Simulation summary

With r2SCAN+rVV10, we obtain for As1 Mn1 Tl1 (No. 129) an energy of formation of -0.3 eV per atom.
With DFT-PBE, we obtain for tin(II) oxide (No. 198) a volume of 19 Å³ per atom. In experiments on SnO (P4/nmm), the volume is 18.13 Å³/atom (296 K, diffraction).
With DFT (r2SCAN), we obtain for Ag4 F1 Ni1 O2 (No. 166) (remark: the magnetic order is undecided) a net moment of 0.0 μB per atom.
Calculations on AcUC₂H (No. 74) with DFT-PBE yield a calculated band gap of 0.0 eV.
With r2SCAN+rVV10, we obtain for MgMn3Te4 (Pmma) a largest altermagnetic splitting of 0.30 eV, a mean altermagnetic splitting of 0.042 eV and a lead of the best altermagnetic order over the best other of -0.2 meV per magnetic atom.
With r2SCAN+U, we obtain for Ca5 Mn4 O10 (No. 12) a calculated least direct gap of 1.60 eV.
Calculations on P1 S1 U2 (No. 166) with r2SCAN+rVV10 yield a density of 10.12 g/cm³, an energy above competing phases of -5 meV/atom, a cohesive energy of 6.19 eV/atom and a states at Fermi level of 0.68 per eV per atom.
Calculations on B4 Cr1 Zr1 (No. 65) with DFT (r2SCAN) yield an energy of formation of -0.7 eV per atom.
Calculations on O25 Pb7 Si6 Th3 (No. 1) with DFT (r2SCAN) yield an energy of formation of -2.7 eV per atom.
With r2SCAN+rVV10, we obtain for indium(I) fluoride (No. 70) a density of 5.24 g/cm³, an energy above competing phases of 143 meV/atom and a cohesive energy of 3.52 eV/atom.
Calculations on K2MoBr4 (P4/mmm) with r2SCAN+U+rVV10 yield a volume of 34 Å³ per atom.
With DFT-PBE, we obtain for cesium hexaiodozirconate (No. 225) a volume of 48 Å³ per atom.
With DFT (r2SCAN), we obtain for Li2 Sn1 Sr1 (No. 186) an electronic permittivity by r2SCAN of 12.51.
Calculations on Ti2(CN2)N2 (P-3m1) with DFT (r2SCAN) yield a net moment of 0.0 μB per atom.
With r2SCAN+rVV10, we obtain for Au1 Rb1 Se2 (No. 10) an energy of formation of -0.7 eV per atom.
Calculations on Gd2 Sn1 (No. 194) with DFT (r2SCAN) yield a density of 8.46 g/cm³, an energy above competing phases of 1 meV/atom, a cohesive energy of 4.52 eV/atom and a states at Fermi level of 0.17 per eV per atom.